DFT results

crystal & space group & case & functional & remark & result & experimental value \\
\hline
tetragonal AlCr5 & P4/mmm & - & DFT (r2SCAN) & doubtful & lattice parameter a 2.982 Å; lattice constant c 8.919 Å; D_calc 6.009 g/cm3; ⟨dNN⟩ 2.557 Å; separation of the closest pair of atoms 2.534 Å & - \\
tetragonal NiZr8 & I4/mmm & - & PET-OMat-S (machine-learned potential) & - & cell volume per atom 21.4 A^3/atom & - \\
AlIrMo & - & (001)-oriented film, approximately 11 Å in thickness, {10-10}-oriented in the parent hexagonal frame, copper in place of the outermost aluminum & DFT (PBEsol) & - & computed E_gap 0.00 eV & - \\
orthorhombic SnPb4Se2Te3 & Fmm2 & bismuth atom occupying a lead lattice site (site 3 of 4), 1 of 12 replaced & MACE-MPA-0 (machine-learned potential) & doubtful & substitution energy 0.59 eV & - \\
hexagonal Sc4GaC2Bi & P-6m2 & (11-20) facet, slab thickness = 6.7 Å & DFT (r2SCAN) & - & density of electronic states g(E) within roughly 0.2 eV on either side of the Fermi level 0.258 states/eV per atom & - \\
tetragonal AuRhNb & I4mm & (110) facet, slab thickness = 11.9 Å & hybrid DFT (HSE06) & doubtful: it includes the strain energy of another functional's geometry & surface energy γ 1.64 J m⁻² & - \\
BaZnGa & P63/mmc & - & DFT (PBEsol) & - & E_form -0.30 eV per atom & - \\
tetragonal Cr2WNb & P4/mmm & molybdenum atom occupying a tungsten lattice site, 1 of 8 replaced & DFT (r2SCAN) & - & density of electronic states g(E) within roughly 0.4 eV on either side of the Fermi level 0.620 states/eV per atom & - \\
NbPt2 & Immm & (100) surface, 5.6 Å film & DFT (PBEsol) & - & density of electronic states g(E) within roughly 0.2 eV on either side of the Fermi level 1.121 states/eV per atom & - \\
tetragonal Rh2NbCa & P4/mmm & (110) facet, slab thickness = 11.1 Å & rVV10 & - & work function Φ 3.79 eV & - \\
tetragonal Al5Ni2CoRu2 & P4/mmm & (110) facet, slab thickness = 4.2 Å & DFT (PBEsol) & doubtful & density of electronic states g(E) within roughly 0.2 eV on either side of the Fermi level 1.036 states/eV per atom & - \\
tetragonal MnRbAs & P4/nmm & - & OFR2 & doubtful: this method may have relaxed the cell to another structure than the given one & density of electronic states g(E) within roughly 0.4 eV on either side of the Fermi level 0.386 states/eV per atom; largest atomic spin magnetic moment 3.510 μ_B & ordered moment = 4.05 μB (powder, for Mn, 10.6 K, neutron diffraction) \\